Simulation summary

| crystal | symmetry | case | functional | calculated band-gap energy [eV] | measured |
|---|---|---|---|---|---|
| SrAu2CuGe | Imm2 | - | BEEF-vdW | 0.00 | - |
| Y2ScAlN4 | Pmmm | - | HSE06 | 1.44 | - |
| LuAuGe | P6_3mc | uniaxial strain ∥ [1-100]: +1% | LDA | 0.00 | - |
| ordered Ba0.25Sr0.75Te | Pm-3m | - | r²SCANh | 2.58 | - |
| greenockite (CdS) | - | +0.75% [0001]/[1-100] shear strain | DSH | 2.58 | unstrained CdS (P63mc): band gap = 2.42 eV |
| Ca3N2 | P6_3/mmc | - | HSE06 | 1.54 | Ca3N2 (α, anti-bixbyite, Ia-3): band gap = 1.55 eV |
| Rb2Ag2SeTe | P-6m2 | -3% biaxial strain in the (10-10) plane | ωB97X | 4.72 | - |
| ordered PbSe0.8Te0.2 | R-3m | at a pressure of 6 GPa | HISS | 0.57 | - |
| RuPtNi2Ge2 | P4mm | - | HSE06 | 0.00 | - |
| Ga2SeS | P3m1 | +1.5% uniaxial strain along [1-100] | r²SCAN+D4 | 1.65 | - |
| orthorhombic PdSi | - | uniaxial strain ∥ [001]: -1.2% | LAK | 0.00 | unstrained PdSi (B31, Pnma): band gap = 0 eV (a metal, no gap) |
| CaLaAg2As2 | P-3m1 | at the lattice parameters of CaLaPd2As2 | HSE06 | 0.00 | - |
| Na2LiTlI4 | Cmmm | biaxially strained by -0.5% in the (010) plane | r²SCAN | 3.21 | - |
| BeCdO2 | P-4m2 | - | r²SCAN+D3(BJ) | 1.43 | - |
| MgPb4Te4Se | C2/m | - | LC-ωPBE+SOC | 3.87 | - |
| Au2Al3 | P-3m1 | - | HSE06 | 0.00 | - |
| In2Si | I4/mcm | - | HSE06 | 0.00 | - |
| VHf2S3Se3 | P3m1 | at the lattice parameters of VPt2S3Se3 | PBEsol+DMFT | 0.00 | - |
| YTeBr | P4/nmm | at the lattice parameters of YTeCl | HSEsol | 1.09 | - |
| BaNiSn3 | I4mm | under biaxial strain of +2% in the (001) plane, other dimensions fixed | r²SCAN+SOC | 0.00 | - |
| zinc-blende BeSe | - | +3.38% [001]/[110] shear strain | HSE06 | 3.38 | unstrained BeSe (F-43m): band gap = 4.0 eV |
| wurtzite GaP | P63mc | +1.6% uniaxial strain along [11-20] | HSE06 | 1.99 | GaP (P63mc): band gap = 2.19 eV (nanostructure, film, 10 K, photoluminescence excitation) |
| InGaAl2N4 | Amm2 | - | PBEsol+D3(BJ) | 1.66 | - |
| Sr3PbO4 | Pm-3m | at the lattice parameters of Sr3CaO4 | GGA-PBEsol | 1.22 | - |
| Ti4AgAl3 | I4/mmm | on the lattice of Sc4AgAl3 | LDA | 0.00 | - |
| Ti4AuCu | P4/mmm | at the lattice parameters of Ti4NiCu | HISS | 0.00 | - |
| LiTl4Br3I2 | C2/m | - | GGA-PBEsol | 2.18 | - |
| Ba2ZnAs2 | Ibam | - | DD-RSH-CAM | 1.33 | - |
| MgPb2S2Se | I4/mmm | - | HSE06 | 1.57 | - |
| Be2Zn2STe3 | Pmm2 | - | GGA-PBEsol | 1.47 | - |
| CsK2I3 | P-3m1 | - | HSE06 | 4.81 | - |
| Fr2RhF5 | P4/mmm | -3% biaxial strain in the (001) plane | HSE06 | 2.36 | - |